First-principles data

rev-vdW-DF2 predicts that Ge-I has a G_VRH of 41.56 GPa, a Young's modulus (Voigt–Reuss–Hill average) of 100.2 GPa, an elastic constant C11 of 98.60 GPa, an elastic constant C12 of 35.92 GPa, an elastic constant C44 of 50.21 GPa and an isotropic Poisson ratio (VRH) of 0.206. Experiment gives it a shear modulus of 54.8 GPa, a Young's modulus of 132 GPa, a C11 of 129 GPa (cubic, single crystal, 298 K), a C12 of 48.26 GPa (diamond, single crystal, 298 K), a C44 of 68.3 GPa (diamond, 298 K, ultrasound) and a Poisson's ratio of 0.207 (isotropic average of measured elastic constants).

GGA-PBE gives Mn6IrFeN2 [Fm-3m] an average volume per atom of 10 Å³ per atom.

GW (G0W0@PBE) gives InGa3N4 [P3m1] a computed band gap of 1.4 eV. In the lab, In0.25Ga0.75N (alloy, wurtzite, P63mc) shows a band gap of 2.71 eV (film, spectroscopic ellipsometry).

SCAN gives NaCoZr2H11 [C2/m] an electronic density of states near the Fermi level (within about 0.4 eV) of 0.150 states/eV per atom.

GGA-PBEsol gives SnMgGe2N4 [Cm] a mh* (harmonic average over directions) of 0.801 m₀.

GGA-PBE gives hexagonal ZnS (under uniaxial strain of +1% in the [0001] direction) a lowest zone-center optical phonon frequency (negative if imaginary) of 68.14 1/cm, a mean high-frequency relative permittivity of 5.856 and a directionally averaged long-wavelength refractive index of 2.420. In the lab, unstrained ZnS (sphalerite, F-43m) shows an electronic permittivity of 5.2 and a refractive index of 2.35 (at 589 nm).

revTPSS gives InAlPSb [Pmm2] an electronic density of states near the Fermi level (within about 0.2 eV) of 0.362 states/eV per atom and an average electron speed at the Fermi level of 9.483 10⁵ m/s.

GGA-PBEsol gives HfSiC2 [Cm] a mh* (harmonic average over directions) of 1.101 m₀.

DFT-LDA gives Mn2AgAl [P4/mmm] (moments aligned ferromagnetically) an average volume per atom of 13 Å³ per atom.

GGA-PBE gives Zr2Al3C4 [P63/mmc] (under uniaxial strain of -2% in the [11-20] direction) an electronic density of states near the Fermi level (within about 0.4 eV) of 0.111 states/eV per atom, an E(ε) − E(0) of 5.679 meV/atom and a σ_uniaxial (tensile > 0) of -7.465 GPa.

r2SCAN meta-GGA gives Ta6AlGeC4 [P-6m2] a computed band gap of 0.0 eV.

PW91 predicts that Ga2AlPAs2 [P3m1] (under uniaxial strain of -2.4% in the [0001] direction) has an average volume per atom of 22 Å³ per atom.